Calculated properties

compound & symmetry & case & functional & remark & atomic volume [Å3/atom] & expt. \\
\hline
InGaN$_2$ & R3m, no. 160 & - & PBEsol+D3(BJ) & - & 13.2 & - \\
molybdenum mononitride & P6$_3$/mmc, no. 194 & at a pressure of 1.5 GPa & DFT (r2SCAN) & - & 9.9 & MoN (P63mc) at ambient pressure: volume 10.01 Å³/atom (diffraction) \\
Na2Li2Cl3Br & P4/mmm & - & MACE-MPA-0+D3(BJ) (machine-learned potential) & - & 20.0 & - \\
Pb$_4$CdS$_3$Se$_2$ & I4mm, no. 107 & - & DFT (PBEsol) & - & 25.7 & - \\
Sn2Ge3C & Imm2 & - & DFT-LDA & - & 20.9 & - \\
Ta$_2$Nb$_3$VC$_3$ & P3m1, no. 156 & - & DFT (PBEsol) & - & 13.2 & - \\
ilmenite-type magnesium metagermanate & R-3, no. 148 & - & OFR2 & - & 9.7 & volume 9.67 Å³/atom (diffraction) \\
NaLiLaYTe$_4$ & P2/m, no. 10 & - & DFT-LDA & - & 29.2 & - \\
In4SnGe3Bi4 & Cm & - & DFT (PBEsol) & - & 25.7 & - \\
In3GaAl2As6 & P3m1 & - & r2SCAN+D4 & - & 25.4 & - \\
Ta$_4$Mo & R-3m, no. 166 & - & optB86b-vdW & - & 17.4 & - \\
ScAl$_4$As$_5$ & I-4, no. 82 & - & DFT (r2SCAN) & - & 24.0 & - \\
double perovskite Cs$_2$NaInBr$_6$ & - & - & hybrid DFT (HSE06) & - & 35.7 & - \\
2H-niobium diselenide & - & - & rVV10 & - & 23.0 & volume 21.44 Å³/atom (diffraction) \\
copper diphosphide & P2$_1$/c, no. 14 & - & DFT (PBEsol) & - & 15.6 & volume 16.14 Å³/atom (diffraction) \\
CsTlPb$_2$Cl$_6$ & R3, no. 146 & - & DFT-LDA & doubtful: it relaxed to a cell whose proportions differ from the given one's by over 8% & 31.5 & - \\
K$_3$Ag$_3$P$_2$ & R-3m, no. 166 & - & PBEsol+D3(BJ) & - & 23.9 & - \\
Hg$_2$PbGeP$_4$ & I-4, no. 82 & - & DFT (PBEsol) & - & 24.2 & - \\
dinickel phosphide & P-62m, no. 189 & - & DFT (PBEsol) & - & 10.8 & volume 11.17 Å³/atom (diffraction) \\
CoNiCu$_4$ & P4/mmm, no. 123 & - & DFT (PBEsol) & - & 11.0 & - \\
Pb$_2$AlNbO$_6$ & Pmm2, no. 25 & - & SCAN+rVV10 & - & 12.2 & - \\
Ni$_6$GeSi$_2$ & P-6, no. 174 & - & AM05 & - & 10.9 & - \\
TiNb$_2$CN$_2$ & P-3m1, no. 164 & - & AM05 & - & 10.3 & - \\
GaAlAsSb & Pmc2$_1$, no. 26 & -0.5% biaxial strain parallel to (100) & DFT (r2SCAN) & - & 25.7 & - \\
MgHg$_2$Zn$_3$Te$_6$ & P3m1, no. 156 & uniaxial strain ∥ [0001]: -2.4% & PET-OMAD-S+D3(BJ) (machine-learned potential) & - & 29.6 & - \\
Pb$_4$SiGe$_3$ & R3m, no. 160 & - & DFT (PBEsol) & - & 29.4 & - \\
CdHg$_3$SeTe$_3$ & Amm2, no. 38 & - & mBEEF & - & 33.5 & - \\
Bi$_2$InSbSe$_6$ & Pm, no. 6 & - & DFT-LDA & - & 27.8 & - \\
PtSBr2 & P21/m & +1% biaxial strain in the (100) plane & rVV10 & - & 25.6 & - \\
Au$_2$Al & Cmc2$_1$, no. 36 & - & rVV10 & - & 18.1 & - \\
PtTiCuAl$_3$ & Pmm2, no. 25 & - & PET-OMAD-S (machine-learned potential) & - & 16.7 & - \\
Ca$_6$Mg$_2$C & Fm-3m, no. 225 & - & DFT (r2SCAN) & - & 32.5 & - \\